Computed values

rock-salt YN in Fm-3m; r2SCAN+D4; ΔE$_{f}$ -2.03 eV/atom [measured: formation enthalpy -71.5 kcal/mol (fcc, 298 K)]
KB$_{6}$ in Pm-3m; DFT (r2SCAN); unit cell dimension a 4.211 angstrom [measured: a = 4.233 Å (cubic)]
cubic GaP; r2SCANh; computed bandgap energy 2.32 eV [measured: band gap 2.24 eV (p-type)]
KInSe2 in C2/c; PBE0; computed bandgap energy 3.16 eV [measured: KInSe2 (C2/c): band gap 2.71 eV (film, UV/visible spectroscopy)]
C in Fd-3m; DFT (r2SCAN); highest vibrational frequency at Γ including longitudinal-transverse optical splitting 1325 cm-1 [measured: zone-centre LO phonon 1332 cm⁻¹ (diamond)]
KEuSiS$_{4}$ in P2$_{1}$; AM05; spin moment of europium 6.36 μB
Re$_{2}$C in P6$_{3}$/mmc; DFT (PBE); C33 936 GPa; C44 251 GPa; C66 252 GPa
Cr$_{2}$(SO$_{4}$)$_{3}$ in R-3; r2SCAN+D3 (remark: D3 may have made this false); unit cell dimension a 8.151 angstrom; lattice parameter c 22.174 angstrom [measured: a = 8.124, c = 21.944 Å (diffraction)]
α-Li$_{2}$IrO$_{3}$; vdW-DF2, Reuss's bound, as under hydrostatic pressure; bulk modulus K 103 GPa [measured: bulk modulus 106 GPa (single crystal, synchrotron single-crystal XRD to 3.8 GPa)]
Ga$_{4}$SnSe$_{7}$ in Pc; DFT (PBEsol); volume per atom 26.2 A^3/atom [measured: volume 26.25 Å³/atom (293 K, diffraction)]
Ba3Sr2Ti5O15 in C2/m; B3LYP; ΔE$_{f}$ -3.38 eV/atom
LiGaSe2 in Pna21; DFT (PBEsol); volume per atom 23.1 A^3/atom [measured: volume 22.98 Å³/atom (diffraction)]